First-principles data

1. tetragonal MnFe₆Pd in P4/mmm: GGA-PBEsol net magnetic moment μ 2.13 μ_B/atom
2. orthorhombic Ta₂Mo₂Co₁₁Ni in Amm2, -0.75% biaxial strain in the (001) plane: GGA-PBE net magnetic moment μ 0.14 μ_B/atom
3. monoclinic FeCo₂ in C2/m, -1.5% uniaxial strain along [001]: GGA-PBEsol net magnetic moment μ 1.88 μ_B/atom
4. monoclinic Fe₂CoNiB₄ in Pm: GGA-PBEsol net magnetic moment μ 0.14 μ_B/atom
5. tetragonal ordered CrS₀.₅Se₀.₅ in P4mm: DFT-LDA (remark: doubtful) net magnetic moment μ 0.13 μ_B/atom
6. monoclinic CsCrP₂Se₇ in C2, at 0.5 GPa: GGA-PBE net magnetic moment μ 0.27 μ_B/atom
7. tetragonal BaCo₂As₂ in I4/mmm: GGA-PBEsol net magnetic moment μ 0.02 μ_B/atom
8. orthorhombic V₂AgO₄ in Pmma: r²SCAN net magnetic moment μ 0.43 μ_B/atom
9. tetragonal Sr₂VPtO₆ in P4/mmm: LAK net magnetic moment μ 0.05 μ_B/atom
10. rhombohedral Mn₂Ni₄InGa in R3̄m, -1.2% uniaxial strain along [1-100]: GGA-PBEsol net magnetic moment μ 1.01 μ_B/atom [experiment: unstrained Mn2Ni4InGa (alloy, Fm-3m): saturation moment per atom = 1.034 μB (6 K, SQUID magnetometry)]
11. SrMnO3 in Pm-3m: LDA (VWN) (remark: not the ground state) net magnetic moment μ 0.60 μ_B/atom
12. cubic NiO in Fm3̄m: GGA-PBE (remark: not the ground state) net magnetic moment μ 0.99 μ_B/atom
13. MoReSe4 in P-6m2: MS2 net magnetic moment μ 0.00 μ_B/atom
14. monoclinic MnFe₂CoNi₈ in C2/m, +2% uniaxial strain along [100], other dimensions held: GGA-PBE net magnetic moment μ 1.28 μ_B/atom
15. tetragonal Mn₆In₂CN in P4/mmm, -1.5% biaxial strain in the (001) plane, other dimensions held: GGA-PBEsol net magnetic moment μ 0.75 μ_B/atom
16. orthorhombic MnCoNi₂ in Pmmm, +1% uniaxial strain along [001], other dimensions held: PW91 net magnetic moment μ 0.00 μ_B/atom
17. hexagonal FeSe in P6₃/mmc: PBE+D2 net magnetic moment μ 1.10 μ_B/atom
18. orthorhombic VWO₅ in Pmn2₁, +2.4% biaxial strain in the (001) plane, other dimensions held: GGA-PBEsol net magnetic moment μ 0.12 μ_B/atom
19. orthorhombic HfV₃S₄O₄ in Cmmm: r²SCAN net magnetic moment μ 0.27 μ_B/atom
20. L10 FeNi in P4/mmm, -1% biaxial strain in the (001) plane: PW91 net magnetic moment μ 1.56 μ_B/atom [experiment: unstrained FeNi (alloy, Fm-3m): saturation moment per atom = 1.64 μB (magnetic induction)]
21. monoclinic Li₄Cr₃CoO₈ in P2: r²SCAN net magnetic moment μ 0.19 μ_B/atom
22. orthorhombic FePdNi in Imm2: GGA-PBEsol net magnetic moment μ 1.23 μ_B/atom
23. monoclinic HfTi₂VO₈ in P2, +1.6% biaxial strain in the (010) plane, other dimensions held: GGA-PBEsol net magnetic moment μ 0.08 μ_B/atom
24. tetragonal Na₂Ti₂Sb₂O in I4/mmm, +2.4% biaxial strain in the (001) plane: GGA-PBE net magnetic moment μ 0.11 μ_B/atom